DFT results

When Mg2CdWO6 [R3] is calculated with DFT-r2SCAN, the bulk modulus B is 141 GPa.

In the lab, LaN (Fm-3m) shows a bulk modulus of 135.5 GPa (powder, high-pressure XRD). We ran r2SCAN+rVV10 on wurtzite LaN and found that its bulk modulus B is 92 GPa.

When olivine MnMgSiO₄ is calculated with r2SCAN+rVV10, the bulk modulus B is 133 GPa.

When Zr₈C₄N₃ [C2/m] is calculated with r2SCAN+rVV10, the bulk modulus B is 225 GPa.

We ran DFT-r2SCAN on Mn₃TaHf₂ [P6₃/mmc] and found that its bulk modulus B is 107 GPa.

We ran DFT-r2SCAN on Ca₄GeN₄ [P2₁/c] and found that its bulk modulus B is 91 GPa.

We ran DFT-r2SCAN on Ba2Hf7O16 [R-3] and found that its bulk modulus B is 197 GPa.

When V₂Se₃ [C2/m] is calculated with r2SCAN+rVV10, the bulk modulus B is 39 GPa.

We ran DFT-r2SCAN on LaN₂ [C2/c] and found that its bulk modulus B is 107 GPa.

We ran r2SCAN+rVV10 on Ga₁₁Ca₃ [Immm] and found that its bulk modulus B is 59 GPa.

We ran r2SCAN+rVV10 on Pb2EuI6 [P-31m] and found that its bulk modulus B is 14 GPa.

We ran DFT-r2SCAN on Hg₂GeSiP₄ [I4̄] and found that its bulk modulus B is 80 GPa.